First-principles data

Ce2Rh3Si (space group R-3m) by DFT-r2SCAN → G-modulus 48 GPa, elastic modulus (E) 131 GPa
Ba2AlSbO6 (space group Fm-3m) by DFT-PBE → cell volume per atom 13 Å³ per atom
Na13Ca2U2P3 (space group R-3m) by DFT-r2SCAN → ΔHf -0.4 eV per atom
Sc2ZrOs2Cd (space group P4/mmm) by DFT-r2SCAN → ρ 10.00 g/cm^3, E_coh 5.70 eV per atom, electronic density of states at the Fermi level N(EF) 0.40 per eV per atom
RbNiCrF6 (space group Imma) by DFT-r2SCAN (remark: the magnetic order is undecided) → highest magnetic moment on any atom 2.37 μB, magnetization 0.09 T, energy by which FM order is favored over the best competing order -11 meV per magnetic atom
SrIr2Ga2 (space group I4/mmm) by DFT-r2SCAN → bulk modulus B 126 GPa
KNiAsO4 (space group R-3) by r2SCAN+U → highest magnetic moment on any atom 1.71 μB, magnetization 0.00 T, energy by which FM order is favored over the best competing order -5 meV per magnetic atom; vs experimental value: ordered moment = 1.8 μB (for Ni, neutron powder diffraction)
BeHfF6 (space group Fm-3m) by DFT-r2SCAN → cell volume per atom 13 Å³ per atom
Ba2LaTaO6 (space group P21/c) by DFT-PBE → net magnetization 0.0 μ_B/atom
Ra2CdH6 (space group Fm-3m) by DFT-r2SCAN → ρ 6.39 g/cm^3, E_compound − E_competing phases 32 meV/atom, E_coh 2.33 eV per atom
Cs2LiLuF6 (space group Fm-3m) by r2SCAN+rVV10 → ρ 5.70 g/cm^3
LiCoN (space group Pnma) by a learned potential, on a structure that the potential relaxed and DFT didn't → MLIP-relaxed volume (no DFT relaxation) 9.88 Å³ per atom, energy of formation ΔEf from a machine-learned interatomic potential at the geometry optimized with that potential rather than DFT -0.221 eV per atom, MLP-predicted formation energy with respect to competing phases for a structure relaxed by the MLP only, without DFT 6 meV/atom
Sr2OI3 (space group I4/m) by r2SCAN+rVV10 → net magnetization 0.0 μ_B/atom
Lu3Ag3Sn2Se8 (space group R-3m) by r2SCAN+rVV10 → ΔHf -1.1 eV per atom
α-Na3AlH6 by DFT-r2SCAN → net magnetization 0.0 μ_B/atom
Li2In2SiTe6 (space group Cc) by r2SCANh → cell volume per atom 33 Å³ per atom
Cr3Ir3SiP2 (space group Amm2) by DFT-PBE → ΔHf -0.5 eV per atom
BaFeAlO4 (space group P63) by r2SCAN+U+rVV10 → net magnetization 0.0 μ_B/atom
Pb2Cu(BO3)2 (space group C2/m) by r2SCAN+rVV10 → net magnetization 0.0 μ_B/atom
Ag2CdO4 (space group I41/a) by DFT-r2SCAN → ΔHf -0.5 eV per atom
ZrSnS3 (space group Pnma) by DFT-PBE → ΔHf -1.1 eV per atom
TiVO3 (space group Pnma) by DFT-PBE → highest magnetic moment on any atom 0.70 μB, magnetization 0.00 T, magnitude of the spin polarization at the Fermi level 0.0 %, energy by which FM order is favored over the best competing order -7 meV per magnetic atom
Ca3Rh2Be2Si4 (space group Immm) by DFT-r2SCAN → bulk modulus B 95 GPa
KNi4Se2 (space group Cmmm) by r2SCAN+rVV10 → ρ 6.17 g/cm^3, E_compound − E_competing phases 58 meV/atom, E_coh 4.12 eV per atom, electronic density of states at the Fermi level N(EF) 0.56 per eV per atom